formula; symmetry; method; V/N [A^3/atom]; measured
AlAs2Li3Mo2O14; P-1, #2; r²SCAN; 11; volume 11.31 Å³/atom (298 K, diffraction)